CoSb2O3Br2 (P-1); r2SCAN+U+rVV10; maximum magnetic moment on an individual atom 2.55 μB; magnetization 0.00 T; energy of the lowest non-ferromagnetic order relative to the ferromagnetic state -4 meV per magnetic atom
monoclinic La$_{2}$MnMoO$_{6}$ (lanthanum manganese molybdenum oxide) (No. 14), u: 4.9, double counting: following, kelvin: 600; PBEsol+DMFT at 600 K with U = 4.9 eV; share of the density of states projected onto magnetic ions at the poorer gap edge in dynamical mean-field theory (0 if there is no gap or a wide band sets it) 68 %
cubic K$_{4}$I$_{3}$Br (No. 221); DFT-PBE; computed bandgap energy 3.93 eV
TlInZr2Te4 (P-3m1); DFT (r2SCAN); volumetric mass density 6.84 g/cm^3; formation energy with respect to competing phases 35 meV atom⁻¹; cohesive energy (E$_{coh}$) 3.90 eV per atom; N(E$_{F}$) 0.43 per eV per atom
monoclinic Ti$_{2}$Mn$_{2}$AuAl intermetallic (No. 12); DFT (r2SCAN); magnetic moment per atom 0.63 μ_B/atom
orthorhombic SrUV$_{2}$O$_{6}$ (strontium uranium vanadium oxide) (No. 31); DFT (r2SCAN); V/N 11.7 Å^3/atom
triclinic H$_{4}$POCl (No. 1); r2SCAN+D4; magnetic moment per atom 0.00 μ_B/atom
rhombohedral Fe$_{2}$VO$_{4}$ (iron vanadium oxide) (No. 160), transition: Curie; PBE force theorem, Monte Carlo; T$_{C}$ (magnetic force theorem) 880 K; vs measured: Fe2VO4 (spinel, Fd-3m): Curie temperature = 440 K
triclinic Pb$_{2}$AuReO$_{6}$ (lead gold rhenium oxide) (No. 2), species: O2, start: crystal; DFT (r2SCAN); first-step weight loss due to O$_{2}$ release 0.9 %
Mo3S4 (Pbam); DFT (r2SCAN); V/N 16.0 Å^3/atom; vs measured: Mo3S4 (R-3): volume = 18.99 Å³/atom (diffraction)
cubic GdHfOs$_{2}$ intermetallic (No. 225); DFT (r2SCAN); volumetric mass density 16.16 g/cm^3; formation energy with respect to competing phases 209 meV atom⁻¹; cohesive energy (E$_{coh}$) 6.94 eV per atom; N(E$_{F}$) 0.38 per eV per atom
triclinic EuSeO$_{3}$ (No. 2); DFT (r2SCAN); maximum magnetic moment on an individual atom 6.70 μB; magnetization 0.93 T; energy of the lowest non-ferromagnetic order relative to the ferromagnetic state 1 meV per magnetic atom
cubic KNa$_{2}$P (potassium sodium phosphide) (No. 225); G0W0 from r2SCAN; computed minimum direct gap minus fundamental gap from G0W0, excluding exciton binding 0.00 eV
hexagonal Ta$_{2}$WC$_{3}$ (tantalum tungsten carbide) (No. 194); DFT (r2SCAN); magnetic moment per atom 0.00 μ_B/atom
orthorhombic FeSI (No. 24); r2SCAN+rVV10; volumetric mass density 4.03 g/cm^3; formation energy with respect to competing phases 130 meV atom⁻¹; cohesive energy (E$_{coh}$) 3.48 eV per atom
orthorhombic Cr$_{2}$VMoO$_{8}$ (chromium vanadium molybdenum oxide) (No. 44); r2SCAN+U; computed bandgap energy 0.45 eV